DFT results

At the PET-OMAD-S (machine-learned potential) level, Cu2ZnSiSe2Te2 [Fmm2] (+1% uniaxial strain along [001]) (remark: without LO-TO splitting) shows a highest phonon wavenumber at q = 0 (without LO–TO splitting) of 364 cm⁻¹. At the PBEsol level, InBi (indium monobismuthide) [P4/nmm] ([100]–[001] shear strain: +2.25%) (remark: without LO-TO splitting) shows a highest phonon wavenumber at q = 0 (without LO–TO splitting) of 117 cm⁻¹. At the r2SCAN level, Sr$_{2}$TeCl$_{2}$ [P$\bar{3}$m1] (remark: without LO-TO splitting) shows a highest phonon wavenumber at q = 0 (without LO–TO splitting) of 182 cm⁻¹. According to r2SCAN, Ta$_{3}$In [P4/mmm] ((100)-plane biaxial strain: -2.4%) (remark: without LO-TO splitting) has a highest phonon wavenumber at q = 0 (without LO–TO splitting) of 189 cm⁻¹. According to r2SCAN, LaPdAl$_{4}$Ge$_{2}$ [R$\bar{3}$m] (remark: without LO-TO splitting) has a highest phonon wavenumber at q = 0 (without LO–TO splitting) of 299 cm⁻¹. According to PET-MAD-S 1.6 (machine-learned potential), MoAs$_{2}$ (molybdenum diarsenide) [C2/m] ((001)-plane biaxial strain: -1.6%) (remark: without LO-TO splitting) has a highest phonon wavenumber at q = 0 (without LO–TO splitting) of 284 cm⁻¹. At the r2SCAN level, Zr6PtSb2 [P-62m] (+2.4% biaxial strain in the (11-20) plane) (remark: without LO-TO splitting) shows a highest phonon wavenumber at q = 0 (without LO–TO splitting) of 217 cm⁻¹. At the PET-OMAD-S (machine-learned potential) level, alpha-PbO2-type calcium dichloride (remark: without LO-TO splitting) shows a highest phonon wavenumber at q = 0 (without LO–TO splitting) of 249 cm⁻¹. According to PET-OMat-S (machine-learned potential), MgPt$_{2}$In [Pmm2] (remark: without LO-TO splitting) has a highest phonon wavenumber at q = 0 (without LO–TO splitting) of 234 cm⁻¹. According to PBEsol, Li2Be2PAs [P-6m2] (remark: without LO-TO splitting) has a highest phonon wavenumber at q = 0 (without LO–TO splitting) of 662 cm⁻¹. At the r2SCAN level, Cs2LiInCl6 [Fm-3m] (at 1 GPa) (remark: without LO-TO splitting) shows a highest phonon wavenumber at q = 0 (without LO–TO splitting) of 292 cm⁻¹. Experimentally, Cs2LiInCl6 (R-3m) at ambient pressure has a highest zone-centre phonon of 321 cm⁻¹ (powder, Raman). At the HSE06 level, AgBi3O6 [P2/m] (on the lattice of CuBi3O6) (remark: without LO-TO splitting) shows a highest phonon wavenumber at q = 0 (without LO–TO splitting) of 618 cm⁻¹.